[WC] MnPdSb4 [P2/m], spins parallel: net magnetic moment = 0.20 μB/atom
[revTPSS] Mn-Nb-Co compound MnNbCo4 [F-43m, #216]: net magnetic moment = 1.38 μB/atom
[BEEF-vdW] copper indium oxide Cu3InO6 [Cmmm, #65]: net magnetic moment = 0.21 μB/atom
[PBEsol+SOC] calcium magnesium cobalt silicide CaMgCo2Si2 [P-3m1, #164], P = 9 GPa: net magnetic moment = 0.07 μB/atom
[PBEsol] gadolinium scandium zinc nitride GdSc2ZnN [P4/mmm, #123]: net magnetic moment = 1.49 μB/atom
[TASK] Fe-Ga-Pb compound Fe5Ga2Pb [I4/mmm, #139]: net magnetic moment = 1.61 μB/atom
[PBEsol] U-Ru-Rh-Sn compound U3RuRh2Sn3 [P-6, #174]: net magnetic moment = 0.61 μB/atom
[AM05] HfFeRhIn [F-43m], on the lattice of HfFeRhAl: net magnetic moment = 0.00 μB/atom
[HSE06] vanadium tin platinum sulfide VSn2PtS8 [P-3m1, #164], alternating spin-up and spin-down (0001) planes: net magnetic moment = 0.00 μB/atom
[rev-vdW-DF2] WV2Se4Te2 [P3m1, #156], FM: net magnetic moment = 0.19 μB/atom
[WC] FeTi2S4 [Fd-3m]: net magnetic moment = 0.00 μB/atom
[PBEsol] TiAg [Pm-3m]: net magnetic moment = 0.48 μB/atom
[PBEsol] LuCoGaO4 [Cm], at 3 GPa: net magnetic moment = 0.00 μB/atom
[PBEsol+U] praseodymium nickel silicide PrNiSi [P4/nmm, #129] (remark: doubtful: the run may have ended in a false, metastable or unconverged electronic or spin state): net magnetic moment = 0.87 μB/atom
[r²SCAN] CrIr2Te4 [C2/m]: net magnetic moment = 0.58 μB/atom
[HSE06] Fe2NiB [I-4], +1% uniaxial strain along [001], other dimensions held: net magnetic moment = 1.59 μB/atom
[r²SCAN] Co3Ni3Cu2 [Pmn21]: net magnetic moment = 0.91 μB/atom
[r²SCAN] MnCo3 [P63/mmc]: net magnetic moment = 2.23 μB/atom; vs experiment: Co0.75Mn0.25 (alloy, Fm-3m): saturation moment per atom = 0.5 μB (magnetisation)
[AM05+U+SOC] CsMnBr3 [P63/mmc] (remark: not the ground state): net magnetic moment = 1.00 μB/atom
[r²SCAN] MnPt2Pd8 [C2/m], spins alternating (001) planes: net magnetic moment = 0.00 μB/atom
[HSE06] Fe-Co-Mn compound FeCoMn4 [P2_1/m, #11]: net magnetic moment = 3.44 μB/atom
[r²SCAN] potassium titanium telluride KTiTe2 [R3m, #160]: net magnetic moment = 0.25 μB/atom
[PBEsol] Fe-Co-Pd-Ni compound Fe2CoPdNi4 [P4/mmm, #123]: net magnetic moment = 1.27 μB/atom
[LDA] Zr2CoAs2 [P63/mmc]: net magnetic moment = 0.08 μB/atom